How well do first-principles methods describe YbCo2Al8 (Pbam)?

Volume
- calculated, r2SCAN: 15.67 Å³/atom
- experiment: 16.05 Å³/atom (diffraction)